PBEsol gives LuBO3 (space group Pnma) (at 3 GPa) (remark: doubtful) a volume of 9.7 Å3/atom. In the lab, LuBO3 (R-3c) at ambient pressure shows a volume of 11.31 Å³/atom (diffraction).